First-principles data

* Zn5S3Se2 (I-4m2), Al substituting for Zn (next to 4 S), 1 in 25: r²SCAN (remark: doubtful) substitution energy 1.1 eV
* (101) CsMn2P2 surface (I4/mmm), 3.6 Å film: LDA largest spin moment on one atom 2.965 μB
* (110) Fe2CoPd surface (P4/mmm), 5.8 Å film: PBE work function 4.7 eV
* ordered W0.5Mo0.5, (001) slab, about 10 Å thick ({211} on the underlying cubic axes): PBE density of states within about 0.2 eV of the Fermi level 0.707 states/eV per atom
* TiSi3O8 (Immm), N_O defect (site 2 of 3), 1 in 24: SevenNet-0 (machine-learned potential) substitution energy 4.8 eV
* (11-20) CdZnSSe surface (P3m1), 8.2 Å film: PBEsol+D3(BJ) (remark: doubtful: it includes the strain energy of another functional's geometry) surface energy 0.6 J/m2
* MgCdZnO3 (P3m1): PBE (remark: doubtful) hole mass (harmonic mean over directions) 1.115 m_e
* ordered Sn0.25Si0.25Ge0.5 (R3m): SevenNet-0 (machine-learned potential) volume 26 Å³/atom
* ZrMoN2 (P-6m2): PBEsol bulk modulus 301 GPa
* (010) Fe3Co surface (Cmmm), 7.9 Å film: EAM (force field) surface energy 1.6 J/m2
* (010) Mg2ZnO3 surface (Immm), 8.5 Å film: LDA ionization energy 5.3 eV
* (101) Cu2TlTe2 surface (I4/mmm), 7.8 Å film: r²SCAN work function 5.2 eV
* (11-20) MgZr surface (R-3m), 10.6 Å film: optB88-vdW work function 3.6 eV
* LaNdZr2O7 (Imma): PBEsol net magnetic moment 0.3 μB/atom
* MnP-type PdSn: PET-MAD-S 1.6 (machine-learned potential) volume 20 Å³/atom; vs measured: volume 18.74 Å³/atom (diffraction)
* CdMnTe2 (R3m), (11-20) surface, 9.2 Å film: SevenNet-l3i5 (machine-learned potential) (remark: not the ground state) surface energy 0.2 J/m2
* diamond cubic Si (Fd-3m), (001) surface, 16.3 Å film, hydrogen-capped: HSE06@PBE electron affinity 3.7 eV
* RbMnSb (P4/nmm): PBEsol (remark: not the ground state) lattice constant a 4.613 Å, lattice constant c 8.502 Å, density 4.812 g/cm³, mean distance to the nearest neighbour 3.006 Å, shortest distance between two atoms 2.712 Å; vs measured: a = 4.733, c = 8.464 Å (diffraction)
* cubic BAs (F-43m), (110) surface, 11.8 Å film: HSE03 calculated band gap 0.7 eV; vs measured: BAs (cubic, F-43m): band gap 2.1 eV (single crystal, (110) face, approximate, interior of cleaved surface, p-type, possible tip-induced band bending, scanning tunnelling spectroscopy)
* In4Ga2Se3S3 (Cm): PBE+D3(BJ) mean distance from Ga to its 4 nearest neighbours 2.500 Å
* ordered CdSe0.25S0.75 (P-43m): PBEsol+D3(BJ) volume 25 Å³/atom
* 1T-SnSSe, 2D sheet, 1 layer: PET-MAD-S 1.6+D3(BJ) (machine-learned potential) cleavage energy 0.3 J/m2
* (001) alpha-molybdenum digermanide surface, 8.5 Å film: PBEsol work function 4.0 eV
* germanium monoselenide, 2D sheet: HSE06@PBE electron affinity 3.2 eV
* (110) B1 lithium chloride surface, 3.6 Å film: LAK electron affinity 1.6 eV
* LaCu2Pt3 (Cmmm): r²SCAN volume 17 Å³/atom
* NbReS4, sheet: SCAN electron affinity 4.5 eV
* WPdGe (P-62m): LDA volume 15 Å³/atom
* Ti4Fe3Co (Im-3m): EAM (force field) bulk modulus 139 GPa
* Ni6CuIn2Au3 (Pmm2): PET-OMat-S (machine-learned potential) (remark: doubtful: the cell and its end members may not have kept one structure) energy of mixing from Ni6CuIn5 and Ni6CuAu5 in the Pmm2 structure -39.62 meV/atom
* CdInAlO4 (Imma), P_O defect (next to 1 Al, 1 Cd and 2 In), 1 in 16: r²SCAN substitution energy 6.6 eV
* HfTi4S5Se5 (P3m1): PBE+D3(BJ) (remark: doubtful) density of states within about 0.4 eV of the Fermi level 0.272 states/eV per atom